First-principles data

With PBE, we obtain for bcc iron (bcc starting configuration) a density of states within about 0.2 eV of the Fermi level of 0.970 states/eV per atom, a mean Fermi velocity of 3.974 10⁵ m/s, a spin polarisation near the Fermi level of 46.40 %, a shear modulus (Hill average) of 84.31 GPa, a Young's modulus (Hill average) of 220.3 GPa and an elastic constant C11 of 278.8 GPa. Measurements on it find a shear modulus of 82 GPa (α bcc), a Young's modulus of 207 GPa (annealed) and a C11 of 226 GPa (α, 298 K). With PBE, we obtain for a sheet of WSe2 (+1% biaxial strain in its plane) a mean distance to the nearest neighbour of 2.555 Å, a height between the outermost atoms of 3.336 Å, a shortest distance from Se to its first shell of neighbours of 2.555 Å and a longest distance from Se to its first shell of neighbours of 2.555 Å. Calculations on beta-indium monoselenide (at p = 1.5 GPa) with PBE+D4 (remark: without LO-TO splitting) yield a highest zone-center phonon of 235 cm-1. Measurements on InSe (P63/mmc) at ambient pressure find a highest zone-centre phonon of 227 cm⁻¹ (micro-Raman at room temperature). With r2SCAN, we obtain for ordered Mg0.5Hg0.5S in R3m, rhombohedral an electron effective mass of 0.14 m_e. Calculations on AlBN2 in P3m1, trigonal ((0001) plane strained biaxially by -3.6%, remaining dimensions unchanged) with HSE06 yield a computed smallest direct gap of 6.640 eV. With PBE, we obtain for LaBa3Ru2O9 in P63/mmc, hexagonal a volume of 15.6 Å³/atom. Calculations on Ga2AlAs3 in P3m1 with PBEsol+D3(BJ) (remark: without LO-TO splitting) yield a highest zone-center phonon of 376 cm-1. With PET-OMat-S+D3(BJ) (machine-learned potential), we obtain for ReSSe in P-1, triclinic (ε_biax = +1% in the (001) plane) an energy relative to the unstrained cell of 3.168 meV/atom and a mean in-plane stress, positive in tension of 2.649 GPa. With GFN1-xTB (tight binding), we obtain for ordered Ga0.875Al0.125P0.25As0.75 in R3, rhombohedral a bulk modulus of 58 GPa. With LDA, we obtain for zirconium ditelluride in Cmc21, orthorhombic a density of states within about 0.4 eV of the Fermi level of 0.311 states/eV per atom and an energy relative to the Cmce structure of -5.58 meV/atom. Calculations on In2AlGaP4 in Pm with PBE yield a mean distance from the P site to its first shell of neighbours of 2.468 Å. Calculations on 2H-copper aluminum oxide (ε_biax = +2.4% in the (0001) plane) with PBEsol+D3 yield a computed band gap of 1.96 eV.